According to PBEsol, Sc<sub>2</sub>GaN<sub>3</sub> (P-3m1, trigonal) (remark: without LO-TO splitting) has a top zone-centre optical mode of 647 cm-1. According to PBE, BaPb<sub>2</sub>As<sub>2</sub> (P-3m1, trigonal) (remark: without LO-TO splitting) has a top zone-centre optical mode of 127 cm-1. At the PBEsol level, Ge2TaZr (No. 123) (remark: without LO-TO splitting) shows a top zone-centre optical mode of 290 cm-1. At the GFN1-xTB (tight binding) level, ZB GaAs (-1.2% uniaxial strain parallel to [110]) (remark: without LO-TO splitting) shows a top zone-centre optical mode of 218 cm-1. Experimentally, unstrained GaAs (F-43m) has a highest zone-centre phonon of 267.5 cm⁻¹ (zone-centre TO phonon). At the PBEsol level, BaCa<sub>2</sub>As<sub>2</sub> (P-3m1, trigonal) (remark: without LO-TO splitting) shows a top zone-centre optical mode of 205 cm-1. According to PET-OMAD-S (machine-learned potential), MgCu2-type YNi<sub>2</sub> (remark: without LO-TO splitting) has a top zone-centre optical mode of 267 cm-1. At the r2SCAN level, CaC<sub>2</sub> (I4/mmm, tetragonal) (remark: without LO-TO splitting) shows a top zone-centre optical mode of 1909 cm-1. As measured, it has a highest zone-centre phonon of 1860 cm⁻¹ (powder). According to rev-vdW-DF2, ordered Ta<sub>0.5</sub>Nb<sub>0.5</sub>Si<sub>2</sub> (P4/mmm, tetragonal) (remark: without LO-TO splitting) has a top zone-centre optical mode of 334 cm-1. At the GFN1-xTB (tight binding) level, zinc-blende AlAs (F-43m) (+1.5% biaxial strain in the (110) plane) (remark: without LO-TO splitting) shows a top zone-centre optical mode of 329 cm-1. Measurements on unstrained AlAs (zinc blende, F-43m) find a highest zone-centre phonon of 363 cm⁻¹ (Raman). At the MACE-MPA-0 (machine-learned potential) level, YMg (Pm-3m, cubic) (in the YZn lattice) (remark: without LO-TO splitting) shows a top zone-centre optical mode of 274 cm-1. At the PET-MAD-S 1.6 (machine-learned potential) level, W2GeSi3 (P4mm) (remark: without LO-TO splitting) shows a top zone-centre optical mode of 442 cm-1. At the PBE level, rock-salt SrO (Fm-3m) (at 12 GPa) (remark: without LO-TO splitting) shows a top zone-centre optical mode of 256 cm-1. Measurements on SrO (Fm-3m) at ambient pressure find a highest zone-centre phonon of 227 cm⁻¹ (infrared dielectric response).